First-principles data

We ran DFT (PBEsol) on the (0001) surface of phenacite-type Ge3N4 (6.2 Å thick film) and found that its ionization potential is 6.27 eV.

We ran PBE+D3(BJ) on the (11-20) surface of Al1 As3 In4 P2 (R3m, No. 160) (8.5 Å thick film) and found that its ionization potential is 5.02 eV.

When the (11-20) surface of As1 Ga3 Sb2 (P3m1, No. 156) (6.4 Å thick film) is calculated with r²SCAN+D4, the ionization potential is 4.95 eV.

We ran DFT (PBEsol) on a (11-20) film of CdS (about 8 Å thick) and found that its ionization potential is 6.12 eV.

When the (110) surface of Mg1 O1 (6.0 Å thick film) is calculated with HSE06@PBE, the ionization potential is 6.09 eV. When Mg1 O1 (Fm-3m) is measured, the ionisation energy is 6.7 eV (MIES).

We ran DFT (PBE) on the (110) surface of zincblende SiSn (8.6-Å-thick slab passivated with hydrogen) and found that its ionization potential is 4.62 eV.

We ran DFT (r2SCAN) on the (11-20) surface of Lu1 Na1 S2 (R-3m, No. 166) (5.8 Å thick film) and found that its ionization potential is 4.79 eV.

When the (001) surface of LaNbO4 (I41/a) (5.7 Å film) is calculated with WC, the ionization potential is 6.62 eV.

We ran DFT (PBEsol) on the (11-20) surface of Ga1 In1 P1 Sb1 (R3m, No. 160) (4.2 Å thick film) and found that its ionization potential is 5.11 eV.

We ran WC on the (100) surface of Mg1 Nb1 O6 Ta1 (P-42_1m, No. 113) (9.5 Å thick film) and found that its ionization potential is 7.77 eV.

We ran r²SCAN+D3(BJ) on the (010) surface of Rb1 Te1 Tl1 (Pnma, No. 62) (10.2 Å thick film) and found that its ionization potential is 3.90 eV.

We ran LAK on the (010) surface of Ge3 S1 Se1 Te1 (Cm, No. 8) (8.0 Å thick film) and found that its ionization potential is 5.10 eV.

We ran DFT (r2SCAN) on a 2D slab of Ge1 Se6 Sn2 (P-31m, No. 162) (2L) and found that its ionization potential is 6.11 eV.

When the (0001) surface of hexagonal diamond Sn (P63/mmc) (15.2 Å film, hydrogen-capped) is calculated with DFT (PBEsol), the ionization potential is 4.42 eV.

When the (110) surface of rocksalt PbSe (10.7 Å thick film) is calculated with DFT (r2SCAN), the ionization potential is 4.47 eV.

When the (010) surface of Al3 Ga2 Sb5 (Cm, No. 8) (6.6 Å thick film) is calculated with DFT (PBE), the ionization potential is 4.78 eV.

When a 2D slab of Mo4 S1 Se7 (R3m, No. 160) (1L) is calculated with LAK (remark: doubtful), the ionization potential is 5.49 eV.

We ran DFT (PBE) on the (11-20) surface of Cd1 Te2 Zn1 (P3m1, No. 156) (4.5 Å thick film) and found that its ionization potential is 5.62 eV.

We ran DFT (PBEsol) on the (010) surface of Rh2O3(II)-type In2O3 (8.3 Å thick film) and found that its ionization potential is 6.39 eV. Experiment gives In2O3 (Ia-3) an ionisation energy of 8.15 eV.

When the (010) surface of AgAlSSe (Cc) (4.2 Å film) is calculated with PBE0@PBE, the ionization potential is 7.38 eV.

When the (001) surface of Ge2 O6 Ti1 (C2, No. 5) (5.9 Å thick film) is calculated with MS2, the ionization potential is 8.01 eV.

We ran DFT (PBE) on a 2D slab of orthorhombic GeS (3L) and found that its ionization potential is 4.91 eV. Experiment gives GeS (orthorhombic layered, Pnma) an ionisation energy of 5.74 eV (XPS).

When a 2D slab of Al1 Ga2 In3 S3 Se3 is calculated with DFT (r2SCAN) (remark: doubtful), the ionization potential is 6.02 eV.

We ran PBE+D3(BJ) on the (110) surface of zinc-blende MgSe (F-43m) (6.3 Å film) and found that its ionization potential is 5.92 eV.